TmSc4Ag5 (space group P4/mmm) by DFT (r2SCAN) -> ΔHf -0.28 eV atom⁻¹
(30-32) ErRhIn surface (space group P-62m, #189) by DFT (r2SCAN) -> surface energy 1.26 J/m^2
AlGeTe3 (space group P-31m), temperature: 300, mass of: Al, mass: 114.8 by Boltzmann equation in r2SCAN+rVV10, with Al's mass set to 114.8 -> relative coherence contribution to the lattice thermal conductivity at 300 K (BTE, r2SCAN, one element's mass changed) 3.43 %, 4-phonon to total scattering rate ratio τ_4ph⁻¹/τ_tot⁻¹ for heat-carrying modes with one element's mass rescaled (phonon BTE, r2SCAN, 300 K) 5.0 %, phonon MFP at 50% κL accumulation at 300 K from the r2SCAN BTE with the atomic mass of one element modified 49.4 nm, BTE-calculated LTC along the a axis at 300 K using r2SCAN with one element assigned a different mass 3.81 W/(m K), b-axis lattice thermal conductivity at 300 K (BTE, r2SCAN) with the atomic mass of one element changed 3.81 W/(m K), lattice thermal conductivity along the c axis at 300 K (BTE, r2SCAN, one element's mass modified) 0.92 W/(m K)
BiGaO3 (space group Pcca, #54) by r2SCAN+rVV10 -> DOS effective mass of electrons mde 0.36 m0, hole DOS mass 2.48 m0, minimum CB to CB+1 separation ΔE_min around the CBM 1.65 eV, electron effective mass in the lightest direction 0.34 m0, heaviest principal electron mass 0.38 m0, magnitude of the exchange splitting of the conduction band edge 0.00 eV
(11-20) Pb4SnTeS4 surface (space group R3m, #160) by r2SCAN+rVV10 (remark: perhaps lowered by a distortion) -> surface energy 0.53 J/m^2
AlAsO4 (space group I-4, #82) by DFT (r2SCAN) -> electron effective mass in the lightest direction 0.54 m0, heaviest principal electron mass 0.58 m0, energy of the next band above the CBM at the same k-point, relative to the CBM 3.92 eV, minimum CB to CB+1 separation ΔE_min around the CBM 3.84 eV, magnitude of the exchange splitting of the conduction band edge 0.00 eV, lowest hole effective mass in any crystal direction 14.23 m0
W2NiP3 (space group C2/m, #12) by DFT (r2SCAN) -> computed Eg 0.00 eV
La2SnTe (space group C2/c, #15) by Boltzmann equation in r2SCAN -> mean phonon Γ/ω (r2SCAN, 300 K) 0.4 %
Na2Zn2Si2O7 (space group Ama2) by DFT (r2SCAN) -> ρ_calc 3.59 g/cm³, E_compound − E_competing phases -5 meV per atom, cohesive energy of the solid 5.05 eV atom⁻¹
ruarsite (RuAsS) (space group P21/c, #14) by r2SCAN+rVV10 -> magnetization M 0.00 Bohr magnetons per atom
(2-1-19) Y8TiN6 surface (space group R-3, #148) by DFT (r2SCAN) -> workfunction 2.61 eV
BaIn2P2 (space group P21/m, #11) by hybrid DFT (HSE06) -> computed Eg 0.95 eV
Sc3Co2Ge3 (space group Cmcm, #63) by DFT (r2SCAN) -> mean atomic volume 16.5 Å^3/atom; vs lab value: volume = 16.76 Å³/atom (diffraction)
AgCd2AlTe4 (space group I-42m, #121) by PBEsol, with the gap widened to HSE06's -> electronic dielectric constant with a scissor shift to the HSE06 band gap 7.2, total (electronic + ionic) dielectric constant with the gap shifted to that of HSE06 10.0
BaYCuSe3 (space group Cmcm, #63) by ensemble Monte Carlo (on r2SCAN's valleys corrected by HSE06) -> electron ⟨v⟩ over the first 50 nm travelled at F = 100 kV/cm 0.82 10⁷ cm/s, electron drift velocity at 100 kV/cm 0.89 10⁷ cm/s
orthorhombic Ta3N5, temperature: 300, mass of: Ta, mass: 48.0 by Boltzmann equation in the hybrid HSE06, with Ta's mass set to 48 -> direction-averaged lattice thermal conductivity κ_lat at 300 K from the HSE06 phonon BTE with one element's atomic mass altered 17.98 W/(m K), phonon thermal conductivity κph in the best heat-conducting direction at 300 K from HSE06 Boltzmann transport, with the mass of one atomic species altered 19.39 W/(m K), smallest principal value of the HSE06 BTE lattice thermal conductivity tensor at 300 K with the mass of one element artificially altered 15.65 W/(m K), ratio of maximum to minimum directional lattice thermal conductivity at 300 K from the Boltzmann transport equation with HSE06 and a modified atomic mass for one element 1.24, isotopically pure κ_lat at 300 K (orientational average, phonon BTE, HSE06, mass substitution on one element) 17.99 W/(m K), mean frequency-normalised phonon broadening at 300 K from HSE06 Boltzmann transport with one element's atomic mass artificially changed 1.80 %
cinnabar (HgS) (space group P3221) by HSE06, with r2SCAN's spin-orbit correction -> computed photodiode Eg 2.19 eV
Na3LaO3 (space group Pm-3m, #221) by a model fitted to full electron-phonon transport (PBEsol, on bands fitted to HSE06's) -> peak directionally averaged thermoelectric power factor for electrons, predicted by a model fit to full matrix elements 2.5 μW/(cm K²)
BiInSe (space group Pnma, #62) by r2SCAN+rVV10 -> ΔHf -0.45 eV atom⁻¹
BaFe2O4 (space group Cmc21, #36) by r2SCAN+U -> shear modulus G 32 GPa, elastic modulus 85 GPa
Ni2TiAl (space group Fm-3m) by DFT-PBEsol -> phonon-limited resistivity along the most conductive direction at 300 K 42.09 uOhm cm, ρ_max/ρ_min over crystal directions 1.00, Ziman resistivity ρe-ph at T = 77 K 7.66 uOhm cm, relative temperature coefficient of the electron-phonon resistivity, d(ln ρ)/dT, at 300 K 0.354 % per K, Drude scattering time τ at 300 K 6.4 fs, Drude plasma frequency ωp from PBEsol 4.25 eV
malayaite (CaSnSiO5) by DD-RSH-CAM with spin-orbit coupling -> computed Eg 7.25 eV
ScInF6 (space group R-3, #148) by r2SCAN, Reuss's bound at 300 K -> r2SCAN-calculated K_Reuss at 300 K 8.6 GPa
NaCl-type ScAs by DFT (r2SCAN) -> reflectance contrast between polarisations at 532 nm 0 points
ZnInAlSe4 (space group I-4, #82) by r2SCAN+rVV10 -> mean atomic volume 25.5 Å^3/atom
(301) Ta4Nb4Ru surface (space group I4/mmm, #139) by r2SCAN+rVV10 -> surface energy 2.83 J/m^2
(010) Mg4Ti3O10 surface (space group Pbca, #61) by DFT (r2SCAN) -> surface energy 1.21 J/m^2
(211) Mg6GeO8 surface (space group Fm-3m, #225) by DFT (r2SCAN) -> surface energy 2.23 J/m^2
rock salt BaO by r2SCAN, at 300 K with vibrations -> phonon-corrected volume V at 300 K from the r2SCAN meta-GGA 21.62 Å^3/atom
Hg2ZnS3 (space group Cc, #9) by r2SCAN+rVV10 -> magnetization M 0.00 Bohr magnetons per atom
SrLa3MgAlO8 (space group Amm2, #38) by hybrid DFT (HSE06) -> computed Eg (direct) 4.34 eV, computed energy gap including spin-orbit interaction 4.19 eV, ρ_calc 6.21 g/cm³, E_compound − E_competing phases 19 meV per atom
MgV4O10 (space group P-1) by hybrid DFT (HSE06) (remark: the magnetic order is undecided) -> magnetization M 0.13 Bohr magnetons per atom